First-principles data

- CuAu-ordered Ga0.5Al0.5N: SevenNet-l3i5+D3(BJ) (machine-learned potential) volume 10.9 Å³/atom
- AlB5P6 in Amm2, at 0.5 GPa: r²SCAN+rVV10 volume 17.1 Å³/atom
- O5SbTa in I4mm: SevenNet-0 (machine-learned potential) volume 18.9 Å³/atom
- CSiSn2 in P-4m2: r2SCAN volume 21.3 Å³/atom
- AlVSe4 in I-4, -2.4% biaxial strain in the (001) plane: PBEsol volume 24.4 Å³/atom
- Y2ZrO5 in C2/c, +1.5% biaxial strain in the (001) plane: PBEsol volume 14.2 Å³/atom
- SiC3 in R3m, +0.75% biaxial strain in the (0001) plane: SevenNet-0 (machine-learned potential) volume 8.2 Å³/atom
- breithauptite (nickel monoantimonide) in P63/mmc, biaxially strained by -1% in the (0001) plane: PBEsol volume 16.7 Å³/atom; vs experimental value: unstrained NiSb (P63/mmc): volume = 17.22 Å³/atom (diffraction)
- Y3BiO4Se2 in Amm2, +0.5% biaxial strain in the (010) plane: r²SCAN+rVV10 volume 17.7 Å³/atom
- Hf2S6Ti in P-3m1, biaxially strained by +1.6% in the (0001) plane: PET-OMat-S+D3(BJ) (machine-learned potential) volume 21.0 Å³/atom
- Ge3Si in P-4m2: r2SCAN volume 22.1 Å³/atom
- HfNb2Si4Zr in Pmm2: MACE-MPA-0 (machine-learned potential) volume 16.8 Å³/atom
- NbSSe3W in P3m1, biaxially strained by -1% in the (0001) plane: GFN1-xTB (tight binding) volume 17.6 Å³/atom
- AlGaInSb3 in P3m1: PBEsol volume 30.8 Å³/atom
- orthorhombic ZnSb in Pbca: PBE volume 25.6 Å³/atom; vs experimental value: volume = 24.41 Å³/atom (diffraction)
- Ba3Al2Si2 in Immm: PET-MAD-S 1.6 (machine-learned potential) volume 31.4 Å³/atom; vs experimental value: volume = 29.86 Å³/atom (diffraction)
- Nb3O8Ti in P-43m: PBEsol volume 10.2 Å³/atom
- Al2GaIn3P6 in P3m1: PBEsol volume 22.8 Å³/atom
- AgAu3Cu4Sn4 in Amm2: PBEsol volume 17.8 Å³/atom
- face-centered cubic palladium: LAK volume 16.3 Å³/atom; vs experimental value: volume = 14.71 Å³/atom (diffraction)
- CoNi2Si2 in I4/mmm, pressurized to 3 GPa: PBE volume 12.1 Å³/atom
- ReSb4 in P-1, biaxially strained by -1% in the (100) plane: PET-OMat-S (machine-learned potential) volume 26.7 Å³/atom
- bismuth oxysulphide in I4/mmm: LDA volume 17.0 Å³/atom
- Fe3CoPt3Ni5 in Pmm2, +1% biaxial strain in the (001) plane: PBEsol volume 12.0 Å³/atom